DFT results

Cu₈Ru [No. 139], at 6 GPa
functional: r²SCAN
V/N: 11.4 Å3/atom

Y6Al2N [Fm-3m]
functional: SevenNet-l3i5 (machine-learned potential)
polycrystalline longitudinal sound velocity: 4.788 km/s
polycrystalline transverse sound velocity: 2.041 km/s
Debye temperature from elastic constants: 237.3 K

GaZnCuTi [No. 47]
functional: MS-B86bl
calculated band-gap energy: 0.00 eV

CdZnMgS₃ [No. 1]
functional: PBEsol
E_f: -0.96 eV per atom

HfSeH₂ [No. 166]
functional: HSE06+D3(BJ)
calculated E_g (direct): 1.470 eV

Ni5SbTe2 [I4/mmm]
functional: r²SCAN
mean density of states in a window of roughly ±0.2 eV centred on E_F: 0.650 states/eV per atom

InCdSc₂ [No. 225]
functional: SevenNet-0 (machine-learned potential)
V/N: 22.6 Å3/atom

InOsOCl₄ [No. 12]
functional: r²SCAN
remark: doubtful: it includes the strain energy of another functional's geometry
E_f: -0.91 eV per atom

1T-HfS2 [P-3m1], +0.5% biaxial strain in the (0001) plane
functional: r2SCAN+D3(BJ)
lattice parameter along the a axis: 3.638 Å
c: 5.851 Å
ρ: 6.007 g/cm³
average distance from each atom to its closest neighbor: 2.538 Å
minimum first-shell coordination distance d_min of S: 2.538 Å
distance from sulfur to the furthest atom in its first coordination sphere: 2.538 Å
experimental value: unstrained HfS2 (1T layered, P-3m1): a = 3.63, c = 5.86 Å; unstrained HfS2 (P-3m1): density = 6.03 g/cm³

ZnGa2Se2 [R-3m]
functional: PBEsol
hole effective mass (harmonic mean over directions): 0.169 m₀
polycrystalline shear modulus in the Voigt-Reuss-Hill approximation: 10.34 GPa
polycrystalline Young's modulus (Hill): 26.68 GPa
C11: 69.90 GPa
C12: 17.91 GPa

Sn₂CdPbSe₄ [No. 47], [100]–[010] shear strain: +2.25%
functional: sX-LDA
strain energy per atom: 0.696 meV atom⁻¹
shear stress: 0.411 GPa

CdMgS₂ [No. 160], -0.5% [0001] uniaxial strain
functional: PBEsol
V/N: 23.6 Å3/atom

NiCuGe₃O₈ [No. 8], under biaxial strain of -1.5% in the (100) plane
functional: r2SCAN+rVV10
max. atomic spin moment m_s: 1.672 μB
strain energy per atom: 6.521 meV atom⁻¹
⟨σ_∥⟩ (tension positive): -6.959 GPa

Ga4BAs5 [I-4m2], +2% uniaxial strain along [100], other dimensions held
functional: revPBE0
calculated E_g (direct): 1.683 eV
strain energy per atom: 3.987 meV atom⁻¹
uniaxial tensile stress (negative in compression): 2.961 GPa

black phosphorus (P), -1.5% [100] uniaxial strain
functional: r2SCAN+D3(BJ)
mean density of states in a window of roughly ±0.2 eV centred on E_F: 0.017 states/eV per atom
strain energy per atom: 2.610 meV atom⁻¹
uniaxial tensile stress (negative in compression): -2.902 GPa

Y2AuO2 [I4/mmm]
functional: r²SCAN
E_f: -2.86 eV per atom